First-principles data

We ran DFT-PBE on monoclinic InAl3As2P2 in C2 and found that its volume is 23.7 Å³ per atom.
When CuPt-ordered Ga2AsSb in R3m is calculated with PET-OMat-S (machine-learned potential), the formation energy is -0.21 eV per atom.
When the (100) surface of Ta4WC5 in I4/m (14.1 Å film) is calculated with PET-OMAD-S (machine-learned potential), the surface energy is 2.16 J/m².
We ran WC on the (11-20) surface of Ga2AlNP2 in P3m1 (7.3 Å film) and found that its ionization energy is 5.44 eV.
We ran MS2 on a (001) slab of monoclinic HfTiO4 (hafnium titanate) in P21 (5.0-Å-thick slab) (remark: doubtful: it includes the strain energy of another functional's geometry) and found that its surface energy is 2.51 J/m².
We ran WC on a (001) film of Co3Pd2 (thickness ≈ 8 Å, indexed as {210} in the underlying cubic cell) and found that its magnetic moment is 1.25 μB per atom.
We ran HSE03 on the (010) surface of In2GaAs2Sb in Imm2 (6.5 Å film) and found that its ionization energy is 4.76 eV.
We ran DFT-PBE on cubic Al3InSb4 in P-43m and found that its calculated band gap is 0.78 eV.
When the point defect C_i⁰ in hexagonal TaC (tantalum(IV) carbide) in P63mc (32-atom simulation cell) is calculated with PW91, the density of states within about 0.4 eV of the Fermi level is 0.342 states/eV per atom.
In experiments on NaAlF4 (Cmcm), the volume is 11.84 Å³/atom (diffraction). We ran DFT-r2SCAN on orthorhombic NaAlF4 (sodium aluminum tetrafluoride) in Cmcm and found that its volume is 11.7 Å³ per atom.
We ran DFT-PBEsol on Cs5Sr2Sb3 in I4/mmm and found that its calculated band gap is 0.38 eV.
We ran r²SCAN+D3(BJ) on AlInSe2 in P1 and found that its highest zone-centre vibration of the computed cell is 351.5 cm⁻¹.
When orthorhombic In2AlN3 in Cmc21 is calculated with DFT-r2SCAN, the calculated widest gap near the Fermi level is 0.860 eV and the calculated gap between filled and empty levels is 0.860 eV.
We ran DFT (LDA) on the (010) monoclinic Ge2STe surface in Cm (8.1-Å-thick slab) and found that its calculated band gap is 0.88 eV.
When MgPb in Pmma is calculated with DFT-PBEsol, the calculated band gap is 0.00 eV.
When the (110) surface of zinc-blende FeN in F-43m (22.1 Å film) is calculated with DFT-r2SCAN (remark: doubtful), the surface energy is 1.80 J/m².
When rhombohedral Al2AsSb in R3m is calculated with DFT-r2SCAN, the lattice constant a is 4.192 Å and the lattice constant c is 20.60 Å.
In experiments on bulk InGaO3 (β-Ga2O3 type, C2/m), the band gap is 3.3 eV (approximate). When the (001) beta-InGaO3 surface (11.8-Å-thick slab) is calculated with PBE+D3(BJ), the calculated smallest direct gap is 0.596 eV.
When the point defect V_Al⁰ (site 1 of 2) in trigonal GaAl2As3 in P3m1 (54-atom supercell under +1% (0001) biaxial strain ({111} of the parent cubic lattice), pure-element chemical potentials) is calculated with PET-OMat-S+D3(BJ) (machine-learned potential), the formation energy is 3.67 eV.
When a sheet of trigonal CaPb3I8 in P-3m1 (2-layer-thick film) is calculated with PBE+D3(BJ), the ionization energy is 6.33 eV.
When the point defect Sn_As (next to 4 Al) in monoclinic InGaAl4As6 in P2 (1 out of 12) is calculated with DFT-PBEsol (remark: doubtful), the net spin moment of the cell is 0.096 μB and the largest spin moment on one atom is 0.025 μB.
We ran DFT-PBE on the (110) surface of zinc-blende GaP in F-43m (9.7 Å film) and found that its mean distance to the nearest neighbour is 2.365 Å, its distance between the film's outermost nuclei is 8.198 Å and its shortest distance between two atoms is 2.345 Å.
When Fe2P-type Pt2Ge is calculated with MS2, the density of states within about 0.4 eV of the Fermi level is 0.207 states/eV per atom.
We ran DFT-PBE on monoclinic Ir2GeSi in P21 and found that its shear modulus (Hill average) is 65.48 GPa and its Young's modulus (Hill average) is 179.1 GPa.
When the (001) wolframite-type scandium orthotantalate surface (10.3-Å-thick slab) is calculated with DFT-PBE, the ionization energy is 6.70 eV.
We ran DFT-PBEsol on a (110) film of SrS (strontium monosulfide) (approx. thickness 8 Å, Sn instead of the outermost Sr) and found that its mean distance to the nearest neighbour is 2.766 Å, its height between the outermost atoms is 5.952 Å and its distance from a replaced site to the nearest atom of the rest of the film is 2.752 Å.
We ran DFT-PBEsol on K4Se5S in Cm (remark: doubtful) and found that its static dielectric constant is 10.4.
When the (11-20) surface of AlBN2 in R3m (5.7 Å film) is calculated with PBEsol+D3(BJ) (remark: doubtful: it includes the strain energy of another functional's geometry), the surface energy is 1.40 J/m².
We ran DFT-r2SCAN on a neutral Se-on-S antisite (site 1 of 3) in Mg2SSe in Cm (36-atom cell) and found that its mean outward shift of the defect site's first shell of neighbours is 0.090 Å and its largest shift of a host atom is 0.106 Å.
We ran DFT-PBE on hexagonal MoN (molybdenum mononitride) in P63/mmc and found that its density of states within about 0.4 eV of the Fermi level is 0.428 states/eV per atom.
When hexagonal MoSeTe in P63mc is calculated with optB86b-vdW, the calculated smallest direct gap is 1.304 eV.
When a (010) slab of lautite (CuAsS) (7.7-Å-thick slab) is calculated with DFT-r2SCAN, the density of states within about 0.2 eV of the Fermi level is 0.295 states/eV per atom.